DFT results

[r²SCAN] MgVNi6 [P4/mmm]: mean Bader charge (Mg) = 1.59 e, mean Bader charge (V) = 1.17 e, mean Bader charge (Ni) = -0.46 e
[r²SCAN] Sc5HfP6 [C2/m]: mean Bader basin volume (Sc) = 10.5 Å³, mean Bader basin volume (Hf) = 13.2 Å³, mean Bader basin volume (P) = 26.2 Å³
[r2SCAN+rVV10] Ca6P3F [Cmc21]: field gradient Vzz (F) = -0.50 ×10²¹ V/m², field gradient's asymmetry (F) = 0.35
[r²SCAN] KZrSnF7 [Pmna]: volume = 15.4 Å³ per atom [experimental value: volume = 15.50 Å³/atom (diffraction)]